Computed values

rev-vdW-DF2 gives Ca4Se3 [R-3m] an enthalpy of formation of -1.76 eV atom⁻¹.
DFT-HSE06 gives TiCu2BaS4 [No. 23] (at 1.5 GPa) a maximum first-shell S–neighbour separation r_max of 2.259 angstrom and a (V − V0)/V0 of -4.311 %.
DFT-PBEsol gives InFe2Zr2 [No. 127] an atomic volume of 17.0 Å^3/atom.
DFT-PBEsol gives Zr3W2 [I4/mmm] (+1.6% uniaxial strain along [001]) an atomic volume of 19.2 Å^3/atom.
B3LYP gives Cd3BePb2Se6 [No. 156] a computed electronic band gap of 1.84 eV.
r2SCAN+D3(BJ) predicts that C4H5BrN2O [No. 2] (at 4 GPa) has a (V − V0)/V0 of -16.96 %.
DFT-HSE06 predicts that Pb3U [No. 123] has an atomic volume of 29.0 Å^3/atom. Measurements on Pb3U (Pm-3m) find a volume of 27.36 Å³/atom (diffraction).
DFT-HSE06 gives Ga2Hf3 [No. 127] an atomic volume of 19.4 Å^3/atom.
r2SCAN+SOC predicts that SnIn3Cu8 [No. 160] has a DOS within ~0.4 eV of EF of 0.218 states/eV per atom.
DFT-r2SCAN gives AlNa2H5 [No. 123] (+3.6% biaxial strain in the (110) plane, other dimensions held) a strong-absorption edge at α = 10 × 10⁴ cm⁻¹ of 5.102 eV, a reflectivity R(λ = 589 nm) of 7.448 %, a refractive index n (λ = 589 nm) of 1.751, an imaginary part of the refractive index at 589 nm of 0.000, a refractive index n (λ = 193 nm) of 2.563 and an imaginary part of the refractive index at 193 nm of 0.873.
rev-vdW-DF2 predicts that SnPdSe4 [No. 12] (started as C2/m) has a bulk modulus B0 of 42 GPa.
HSEsol predicts that Rh3Ag2Co2 [No. 8] (on the lattice of Co2Ag2Cu3) has a DOS within ~0.2 eV of EF of 0.413 states/eV per atom, a spin polarization P close to the Fermi level of -38.74 % and a maximum local spin moment of 2.299 μ_B.